Crystal & Space group & System & Method & Result & experiment \\
\hline
CaMg$_{2}$Sb$_{2}$ & No. 164 & - & DFT-r2SCAN & conduction-band effective mass 0.31 m₀ & - \\
ordered In$_{0.8}$Ga$_{0.2}$P & No. 44 & -1.2% uniaxial strain along [001] & HSE06@PBE & computed VBM–CBM gap 1.42 eV & unstrained In0.8Ga0.2P (alloy, F-43m): band gap 1.54 eV (single crystal, 300 K, direct, absorption) \\
CsPbClBr$_{2}$ & No. 123 & at 2 GPa & GW (G0W0@LDA) & computed minimum direct band gap 2.529 eV & CsPbClBr2 (alloy, Pnma) at ambient pressure: band gap 2.59 eV \\
Al$_{3}$BP$_{4}$ & No. 160 & - & DFT (LDA) & volume per atom 18.0 Å^3/atom & - \\